compound  symmetry  system  method  remark  result  expt.
SrCaRu₂O₆  #121  +3% uniaxial strain along [100]  DFT-LDA  -  electronic density of states near the Fermi level (within about 0.2 eV) 0.781 states/eV per atom; spin polarization near EF -15.82 %; largest local spin magnetic moment μ_spin 0.840 μ_B  -
ordered GeS₀.₂Te₀.₈  #8  -1.2% biaxial strain in the (001) plane  DFT-LDA  -  conduction-band effective mass 0.27 mₑ  -
MnFe₂Pt₉  #123  -  GGA-PBEsol  -  electronic density of states near the Fermi level (within about 0.4 eV) 0.919 states/eV per atom; spin polarization near EF -18.20 %; largest local spin magnetic moment μ_spin 3.674 μ_B  -
3C-aluminium nitride  -  -  GGA-PBE  -  conduction-band effective mass 0.37 mₑ  -
CsCl-type CoGa  -  -  vdW-DF  -  V/N 12.7 Å^3/atom  volume 11.92 Å³/atom (diffraction)
cubic chromium(III) nitride  -  -  GGA-PBEsol  not the ground state  bulk modulus B 201 GPa  bulk modulus 257 GPa (powder, 300 K, synchrotron X-ray diffraction in a large-volume press)
W2MoS6  -  sheet, +0.5% biaxial strain in its plane  GFN1-xTB (tight binding)  -  conduction-band effective mass 0.46 mₑ  -
Ge3TiO8  P-43m  -  GGA-PBEsol  doubtful  directional harmonic mean hole mass ⟨1/mh*⟩⁻¹ 3.746 mₑ  -